Task: estimate the PET-OMat-S (machine-learned potential) result for copper germanium selenide [P31m].
Answer: volume per atom 22.6 Å³/atom
Experimentally, Cu2GeSe3 (Cc) has a volume of 21.48 Å³/atom (293 K, diffraction).

Task: estimate the DFT (PBEsol) result for lutetium oxide [Pnma].
Answer: volume per atom 11.7 Å³/atom
When Lu2O3 (I213) is measured, the volume is 14.02 Å³/atom (diffraction).

Q: What does PET-MAD-S 1.6 (machine-learned potential) give for Ga4P3N [P63mc]?
A: The volume per atom is 17.7 Å³/atom.

Task: estimate the HSE06+D3(BJ) result for In2Ga2S3Se [R3m] (-1% biaxial strain in the (0001) plane).
Answer: volume per atom 23.5 Å³/atom

Task: estimate the DFT (r2SCAN) result for manganese(II) oxide [Cmc2_1].
Answer: volume per atom 12.8 Å³/atom
Experimentally, MnO (Fm-3m) has a volume of 10.98 Å³/atom (diffraction).

Task: estimate the DFT (r2SCAN) result for CaAg2Ge2 [I4/mmm].
Answer: volume per atom 20.4 Å³/atom
Experimentally, it has a volume of 20.49 Å³/atom (diffraction).

Task: estimate the HISS+SOC result for Sb3AlN3As [Pm].
Answer: volume per atom 18.7 Å³/atom

Task: estimate the DFT (PBEsol) result for Mg2Hg3S4Se [R3m].
Answer: volume per atom 24.9 Å³/atom